First-principles data

| Crystal | Symmetry | Case | Theory | Remark | Result | experimental value |
|---|---|---|---|---|---|---|
| indium gallium aluminum antimonide (In2GaAlSb4) | Cm | - | GGA-PBE | - | calculated energy band gap 0.00 eV | - |
| double perovskite Ba2NiMoO6 | Fm-3m | - | GGA-PBEsol | not the ground state | maximum local spin moment 1.611 Bohr magnetons | ordered moment = 2.04 μB (for Ni, by neutron diffraction, on a powder) |
| IrNiGe2 | Pmn21 | - | GGA-PBE | - | density of states within about 0.2 eV of the Fermi energy 0.211 states/eV per atom | - |
| SnSi3C4 | P-43m | +0.8% [111] uniaxial strain | MACE-MPA-0 (machine-learned potential) | - | volume per atom 11.8 Å³/atom | - |
| α-W | - | - | revPBE | - | density of states within about 0.2 eV of the Fermi energy 0.444 states/eV per atom; ⟨v_F⟩ 7.941 10⁵ m/s; isotropic shear modulus μ (Hill approximation) 146.1 GPa; aggregate Young's modulus Y (VRH) 376.7 GPa; elastic constant C11 501.9 GPa; elastic constant C12 195.3 GPa | shear modulus = 150 GPa (soft), Young's modulus = 407 GPa (bcc, 293 K), C11 = 515 GPa (bcc, 298 K), C12 = 198 GPa (bcc) |
| HfGeO4 | P-4m2 | in the HfTiO4 lattice | GGA-PBE | without LO-TO splitting | maximum zone-center phonon frequency (no LO-TO splitting) 693 cm-1 | - |
| YPbPI2 | P-6m2 | - | PBE+D3(BJ) | - | hole effective mass m_h* harmonically averaged over directions 0.869 m_0 | - |
| potassium lithium manganese oxide (KLiMnO2) | C2/m | - | PBE+U | - | E_f -1.87 eV per atom | - |